Computed values

CrSi2-type TaGe$_{2}$ by r²SCAN+rVV10 -> energy of formation -0.24 eV/atom
AlTaO$_{4}$ in Pbcn, No. 60 by DFT (r2SCAN) -> energy of formation -3.21 eV/atom
ordered Mg$_{0.25}$Zn$_{0.75}$Se in I$\bar{4}$2m, No. 121 by DFT (r2SCAN) -> energy of formation -0.99 eV/atom
NiAs-type TiSb by DFT (r2SCAN) -> energy of formation -0.57 eV/atom; vs experiment: formation enthalpy = -127 kJ/mol (give or take 0.025, at 298 K, by direct synthesis calorimetry)
cubic perovskite SrCoO3 in Pm-3m by DFT (r2SCAN) -> energy of formation -1.94 eV/atom
NbWNi6 in Pmm2 by DFT (r2SCAN) -> energy of formation -0.18 eV/atom
Ta3In in P4/mmm by r²SCAN+rVV10 -> energy of formation -0.01 eV/atom
B19 WIr in Pmma by DFT (r2SCAN) -> energy of formation -0.30 eV/atom
LaMn2Si2 in I4/mmm by DFT (r2SCAN) -> energy of formation -0.63 eV/atom
Fe$_{5}$Ni$_{6}$Ge in P4/mmm, No. 123 by DFT (r2SCAN) -> energy of formation -0.11 eV/atom
Zr$_{5}$N$_{2}$ in C2/c, No. 15 by DFT (r2SCAN) -> energy of formation -1.17 eV/atom
Cu$_{2}$GaBSe$_{4}$ in I$\bar{4}$, No. 82 by DFT (r2SCAN) -> energy of formation -0.37 eV/atom
HfCuSiAs in P4/nmm by DFT (r2SCAN) -> energy of formation -0.59 eV/atom
Ba$_{3}$Bi$_{2}$TeO$_{9}$ in P$\bar{3}$c1, No. 165 by DFT (r2SCAN) -> energy of formation -2.10 eV/atom
ordered Ba$_{3}$Sb$_{0.5}$P$_{1.5}$ in I$\bar{4}$2d, No. 122 by DFT (r2SCAN) -> energy of formation -1.23 eV/atom
ordered Hf$_{0.25}$Zr$_{0.75}$ in P6$_{3}$/mmc, No. 194 by DFT (r2SCAN) -> energy of formation 0.01 eV/atom